Crystal; Symmetry; System; measured; Functional; Remark; Result
rhombohedral titanium monocarbide (TiC); R3m; -; TiC (Fm-3m): density = 4.9 g/cm³ (whisker); DFT (PBEsol); -; "density 3.769 g/cm³; mean distance to the nearest neighbour 1.859 Å; lattice constant a 3.278 Å; lattice constant c 34.01 Å; mean distance from the Ti site to its first shell of neighbours 2.025 Å"
PbFCl-type BaFCl; -; -; -; DFT (PBEsol); -; lowest optical phonon at the zone centre (negative if imaginary) 80.44 cm⁻¹
rhombohedral TiHf4CN4; R3m; -; -; SevenNet-l3i5 (machine-learned potential); -; formation energy -1.6 eV/atom
B1 indium(III) nitride; -; -; -; rev-vdW-DF2; -; density of states within about 0.2 eV of the Fermi level 0.108 states/eV per atom
YbMg2Bi2; P-3m1; +2.4% biaxial strain in the (0001) plane; unstrained YbMg2Bi2 (P-3m1): band gap = 0.3 eV (powder, thermal gap from Arrhenius fit of intrinsic resistivity); PW91; -; theoretical band gap 0.0 eV
orthorhombic NiNaKF4; Fmm2; (110)-plane biaxial strain: -1%; -; DFT (r2SCAN); -; "longest distance from K to its first shell of neighbours 2.824 Å; strain normal to the (110) plane 0.861 %"
argutite (germanium oxide); -; (100)-plane biaxial strain: +2%; unstrained GeO2 (rutile, P42/mnm): band gap = 4.6 eV; HSE06@PBE; -; theoretical smallest direct gap 2.564 eV
hexagonal LiMgP; P-62m; -; -; WC; doubtful: the gap is so narrow that the bands may be inverted; electron effective mass 0.30 m_e
monoclinic ordered Al1.5Ga0.5O3; Cm; (010)-plane biaxial strain: -1.5%; -; DFT (r2SCAN); -; volume 9 Å³/atom
monoclinic ordered Ga0.75Al0.25N; Cm; (100)-plane biaxial strain: +3%; -; GFN1-xTB (tight binding); -; volume 13 Å³/atom
tetragonal Ag2CeGe2; I4/mmm; keeping the CeNi2Ge2 lattice; -; DFT (r2SCAN); doubtful; density of states within about 0.2 eV of the Fermi level 0.845 states/eV per atom
monoclinic Al2In4P5Sb; Cm; -; -; DFT (r2SCAN); -; mean distance from the P site to its 4 nearest neighbours 2.516 Å